Simulation summary

Q: What does r2SCAN0 give for Sr6SnGeNF (space group F-43m)?
A: The calculated energy band gap is 1.14 eV.

Q: What does r2SCAN give for FeB (space group Cmcm) (shear strain of +6.75% between the [100] and [001] directions)?
A: The ⟨dNN⟩ is 1.927 Å, the shortest center-to-vertex distance in the Fe coordination polyhedron is 2.081 Å and the first-shell Fe bond distance (max.) is 2.215 Å.

Task: estimate the HSE06+D3 result for HfRuI6 (space group P-31m) (ε_biax = +0.75% in the (0001) plane).
Answer: calculated direct gap Eg,dir 2.652 eV, energy relative to the unstrained structure 0.074 meV per atom and average in-plane normal stress (+ tensile, − compressive) 0.088 GPa

Q: What does HSE06 give for LaCuGa6 (space group P4/mmm)?
A: The DOS within ~0.2 eV of EF is 0.168 states/eV per atom.

Task: estimate the PBEsol result for YScAl2N4 (space group C2/m) (+1.2% biaxial strain in the (010) plane).
Answer: energy relative to the unstrained structure 3.895 meV per atom and average in-plane normal stress (+ tensile, − compressive) 4.798 GPa

Q: What does r2SCAN+D3(BJ) give for Sn3S4Se2 (space group C2/m) (-3% uniaxial strain along [010])?
A: The a-axis length is 13.99 Å, the lattice constant b is 3.605 Å, the c is 8.860 Å, the density is 4.957 g/cc, the ⟨dNN⟩ is 2.587 Å and the shortest center-to-vertex distance in the Se coordination polyhedron is 2.656 Å.

Q: What does r2SCAN give for CuAlSnS4 (space group I-4)?
A: The atomic volume is 21.7 A^3/atom.

Q: What does OFR2 give for Nb2Mn3Si (space group R-3m)?
A: The ΔHf is -0.41 eV atom⁻¹.

Task: estimate the LDA result for LiCu3SSe (space group P3m1).
Answer: ΔHf -0.28 eV atom⁻¹

Task: estimate the r2SCAN-L result for AgZr2Au3 (space group P4/mmm).
Answer: atomic volume 19.4 A^3/atom

Q: What does WC give for Mg4HgSeTe4 (space group I-4) (remark: doubtful: it includes the strain energy of another functional's geometry)?
A: The ΔHf is -0.77 eV atom⁻¹.

Task: estimate the PET-OMAD-S (machine-learned potential) result for CaNi2P2 (space group I4/mmm).
Answer: elastic stiffness c44 89.12 GPa, Poisson's ratio (Voigt–Reuss–Hill average) 0.248, speed of sound (longitudinal, polycrystalline) 6.516 km s⁻¹, transverse acoustic velocity vT in polycrystalline form 3.772 km s⁻¹ and elastic Debye temperature θD 519.2 K

Q: What does r2SCAN give for IrNiCu (space group I4mm) (external pressure of 7.5 GPa) (remark: without LO-TO splitting)?
A: The highest-frequency Γ mode without LO–TO splitting is 280 cm-1.

Task: estimate the PET-OMat-S (machine-learned potential) result for CaAu2GeS4 (space group I222).
Answer: lowest ω_opt(Γ) (< 0 if imaginary) 34.10 cm-1

Task: estimate the r2SCAN result for MnAl3 (space group Pm-3m) (external pressure of 12 GPa).
Answer: a-axis length 3.730 Å, density 4.349 g/cc, ⟨dNN⟩ 2.637 Å and mean Mn-site bond distance (CN = 12) 2.637 Å
As measured, MnAl3 (phase not stated) at ambient pressure has a density of 3.896 g/cm³ (X-ray).

Task: estimate the vdW-DF3-opt2 result for ZrTi2Nb6 (space group Fmmm).
Answer: atomic volume 18.0 A^3/atom

Q: What does MACE-MPA-0 (machine-learned potential) give for Mg4Bi2O (space group I4/mmm) (remark: without LO-TO splitting)?
A: The highest-frequency Γ mode without LO–TO splitting is 384 cm-1.

Task: estimate the BEEF-vdW result for 3R-GaSe ([11-20] axis strained uniaxially by +0.8%).
Answer: energy relative to the unstrained structure 0.361 meV per atom and uniaxial stress (tension positive) 0.604 GPa

Q: What does r2SCAN give for Mo2PdSi3 (space group Amm2)?
A: The atomic volume is 14.0 A^3/atom.

Q: What does r2SCAN give for TaVC (space group P31m)?
A: The DOS within ~0.2 eV of EF is 0.421 states/eV per atom.

Q: What does r2SCAN give for IrRh2Zn (space group Cmmm) (remark: without LO-TO splitting)?
A: The highest-frequency Γ mode without LO–TO splitting is 246 cm-1.

Task: estimate the PET-MAD-S 1.6 (machine-learned potential) result for YTlSSe (space group P-6m2) ([0001] axis strained uniaxially by -2.4%).
Answer: energy relative to the unstrained structure 3.002 meV per atom and uniaxial stress (tension positive) -1.439 GPa

Task: estimate the r2SCAN result for L10-ordered IrMn (uniaxial [001] strain of +2.25%, laterally clamped).
Answer: DOS within ~0.4 eV of EF 1.135 states/eV per atom, highest Gamma-point phonon wavenumber of the calculated cell 238.2 cm-1, highest spin magnetic moment among all atomic sites 3.565 μ_B, energy relative to the unstrained structure 5.472 meV per atom and uniaxial stress (tension positive) 4.897 GPa

Q: What does TM give for RaSrPd2O6 (space group P3m1) (remark: doubtful)?
A: The orientationally averaged effective hole mass (harmonic average) is 2.889 m0.

Q: What does LDA give for Rh2CdPb3 (space group Fmmm)?
A: The DOS within ~0.2 eV of EF is 0.739 states/eV per atom.

Task: estimate the optPBE-vdW result for Ti6PtAl (space group Pm-3).
Answer: atomic volume 16.4 A^3/atom

Task: estimate the SCAN result for Al4NPAs2 (space group P-4m2).
Answer: calculated energy band gap 1.04 eV

Q: What does PET-OMat-S+D3(BJ) (machine-learned potential) give for LiHgI3 (space group C2/m)?
A: The lowest ω_opt(Γ) (< 0 if imaginary) is 16.99 cm-1.

Task: estimate the optB86b-vdW result for IrPt2 (space group Immm).
Answer: atomic volume 15.1 A^3/atom

Task: estimate the HSE06 result for MgZnO2 (space group P-4m2) (-3% biaxial strain in the (001) plane).
Answer: calculated direct gap Eg,dir 3.405 eV
Experimentally, MgZnO2 (alloy, P63mc) has a band gap of 4.5 eV (film).

Task: estimate the PET-OMAD-S (machine-learned potential) result for In5P2As3 (space group Cm) (external pressure of 6 GPa).
Answer: lowest ω_opt(Γ) (< 0 if imaginary) 38.33 cm-1

Q: What does rVV10 give for Ta2WVS8 (space group Pmm2)?
A: The DOS within ~0.4 eV of EF is 0.432 states/eV per atom, the spin polarisation of the electronic states near the Fermi level is -12.36 %, the VRH shear modulus G is 28.86 GPa, the modulus of elasticity (Hill average) is 73.42 GPa, the highest spin magnetic moment among all atomic sites is 1.087 μ_B and the Poisson's ratio (Voigt–Reuss–Hill average) is 0.272.